First-principles data

Crystal	Symmetry	Theory	Isotropic shear modulus [GPa]	Effective isotropic Young modulus Y [GPa]	Isotropic Poisson's ratio	C11 [GPa]	C12 [GPa]	C13 [GPa]	expt.
monoclinic Sn5Cu6	C2/c, no. 15	rev-vdW-DF2	35.9	94.2	0.312	140	59.1	55.8	shear modulus = 35.9 GPa (ultrasonic pulse-echo), Young's modulus = 85.56 GPa (293 K, static compression test), Poisson's ratio = 0.31 (ultrasonic pulse-echo)
monoclinic lanthanum calcium oxoborate	Cm, no. 8	r2SCAN0	43.7	115	0.319	167	71.0	86.3	-
ScF3	Pm-3m	B3LYP	43.2	113	0.301	245	19.1	19.1	-
zinc blende cadmium(II) selenide	F-43m, no. 216	BLYP	15.2	40.2	0.325	50.5	32.1	32.1	CdSe (F-43m): Young's modulus = 53 GPa (film, on GaSb (211)B substrate, nanoindentation); CdSe (P63mc): shear modulus = 15 GPa (polycrystal, 298 K), Poisson's ratio = 0.37